With r2SCAN+D3(BJ), we obtain for trigonal InGa3Te2Se2 (P3m1, no. 156) a lattice constant a of 3.988 angstrom and a cell length c of 16.65 angstrom. Calculations on Zr substituting for Nb (site 1 of 3) in TaNbP2 (Cm) (1 in 9) with r2SCAN yield a lattice constant a of 15.24 angstrom, a unit-cell edge length b of 3.334 angstrom, a cell length c of 10.04 angstrom, a mean distance between the dopant and its 6 nearest neighbours of 2.591 angstrom and a change in cell volume per atom of 0.902 %. Calculations on rhombohedral CrVO3 (R32, no. 155) with PBE yield a lattice constant a of 4.919 angstrom and a cell length c of 14.08 angstrom. Calculations on RuNiSi4 (P4/mmm) with r2SCAN yield a lattice constant a of 3.832 angstrom, a cell length c of 5.666 angstrom, a density of 5.432 g/cc, an average nearest-neighbour interatomic distance of 2.352 angstrom and a separation of the closest pair of atoms of 2.337 angstrom. With PBE, we obtain for monoclinic BaMgF2Cl2 (Cm, no. 8) a lattice constant a of 18.82 angstrom, a unit-cell edge length b of 4.098 angstrom and a cell length c of 6.943 angstrom. With PBEsol, we obtain for L12-ordered Fe3Pd a lattice constant a of 3.669 angstrom, a density of 9.211 g/cc, an average nearest-neighbour interatomic distance of 2.594 angstrom and a separation of the closest pair of atoms of 2.594 angstrom. In experiments on it, a = 3.818 Å (diffraction). With PBEsol, we obtain for beta-tin(IV) nitride (P63/m, no. 176) a lattice constant a of 8.831 angstrom and a cell length c of 3.435 angstrom. Calculations on MgZnSn2O6 (R3) with PBEsol yield a lattice constant a of 5.291 angstrom and a cell length c of 14.09 angstrom. With PBE, we obtain for orthorhombic Y2Sc3In3N8 (Pmm2, no. 25) a lattice constant a of 3.314 angstrom, a unit-cell edge length b of 4.732 angstrom, a cell length c of 13.18 angstrom, a density of 6.182 g/cc, an average nearest-neighbour interatomic distance of 2.305 angstrom and an average distance from In to its 6 nearest neighbors of 2.364 angstrom. With PBEsol, we obtain for the point defect Pb_{Mo} in cubic MoCoSi (F-43m, no. 216) (1 in 8) a lattice constant a of 5.539 angstrom, a mean distance between the dopant and its 4 nearest neighbours of 2.539 angstrom and a change in cell volume per atom of 2.874 %. With r2SCAN, we obtain for rhombohedral magnesium germanium nitride (MgGeN2) (R-3m, no. 166) a lattice constant a of 2.960 angstrom and a cell length c of 14.87 angstrom. With PBE, we obtain for Al2CS (R3m) a lattice constant a of 3.455 angstrom and a cell length c of 18.23 angstrom. Calculations on the point defect Sb_{Sn} in alpha-stannous oxide (P4/nmm, no. 129) (under +0.5% of biaxial strain in the (001) plane, 12.5% Sb) with PBE+D3(BJ) yield a lattice constant a of 3.857 angstrom, a cell length c of 4.597 angstrom, a mean distance between the dopant and its 4 nearest neighbours of 2.143 angstrom and a change in cell volume per atom of -2.620 %. With r2SCAN, we obtain for hexagonal Th2Ni17 (P63/mmc, no. 194) a lattice constant a of 8.297 angstrom and a cell length c of 7.989 angstrom. In the lab, it shows a = 8.37, c = 8.14 Å (diffraction). Calculations on rhombohedral RbYF4 (R-3m, no. 166) with PBEsol yield a lattice constant a of 3.991 angstrom and a cell length c of 21.78 angstrom. Calculations on monoclinic Bi2InSbTe6 (Pm, no. 6) with r2SCAN+D3(BJ) yield a lattice constant a of 7.499 angstrom, a unit-cell edge length b of 4.336 angstrom, a cell length c of 10.59 angstrom, a density of 7.030 g/cc, an average nearest-neighbour interatomic distance of 3.003 angstrom and a β (conventional cell) of 103.0 degrees. Calculations on hexagonal CoCu (P63/mmc, no. 194) with PBE yield a lattice constant a of 2.495 angstrom, a cell length c of 8.473 angstrom, a density of 8.906 g/cc, an average nearest-neighbour interatomic distance of 2.495 angstrom and a separation of the closest pair of atoms of 2.495 angstrom. With PBE, we obtain for trigonal CdHgTe2 (P3m1, no. 156) a lattice constant a of 4.679 angstrom, a cell length c of 7.670 angstrom, a density of 6.490 g/cc, an average nearest-neighbour interatomic distance of 2.865 angstrom and a separation of the closest pair of atoms of 2.861 angstrom. Calculations on the point defect Zn_{In} in tetragonal copper indium telluride (CuInTe2) (I-42d, no. 122) (1 in 8) with PBE yield a lattice constant a of 6.247 angstrom, a cell length c of 12.61 angstrom, a mean distance between the dopant and its 4 nearest neighbours of 2.700 angstrom and a change in cell volume per atom of -1.771 %. With PBEsol, we obtain for tetragonal SrNi2As2 (I4/mmm, no. 139) a lattice constant a of 4.120 angstrom, a cell length c of 10.15 angstrom, a density of 6.842 g/cc, an average nearest-neighbour interatomic distance of 2.529 angstrom and a separation of the closest pair of atoms of 2.353 angstrom. Experimentally, SrNi2As2 (I4/mmm) has a = 4.148, c = 10.231 Å (ThCr2Si2-type collapsed tetragonal, single crystal, 300 K, single-crystal XRD). Calculations on monoclinic Al4PAs2Sb (Cm, no. 8) with PBEsol yield a lattice constant a of 13.48 angstrom, a unit-cell edge length b of 4.063 angstrom, a cell length c of 7.039 angstrom, a density of 3.591 g/cc, an average nearest-neighbour interatomic distance of 2.440 angstrom and a β (conventional cell) of 100.0 degrees. With PBEsol, we obtain for the point defect As_{Sn} in monoclinic SnGe5 (C2/m, no. 12) (16.7% As) a lattice constant a of 13.64 angstrom, a unit-cell edge length b of 4.109 angstrom, a cell length c of 11.65 angstrom, a mean distance between the dopant and its 4 nearest neighbours of 2.520 angstrom and a change in cell volume per atom of -0.579 %. Calculations on monoclinic NiCu2Al3 (P2/m, no. 10) with PBE yield a lattice constant a of 5.113 angstrom, a unit-cell edge length b of 4.152 angstrom and a cell length c of 7.263 angstrom. With PBEsol, we obtain for zincblende cadmium(II) oxide a lattice constant a of 5.048 angstrom, a density of 6.631 g/cc, an average nearest-neighbour interatomic distance of 2.186 angstrom and an average distance from Cd to its 4 nearest neighbors of 2.186 angstrom. Experiment gives CdO (Fm-3m) a density of 8.15 g/cm³ (293 K, crystalline).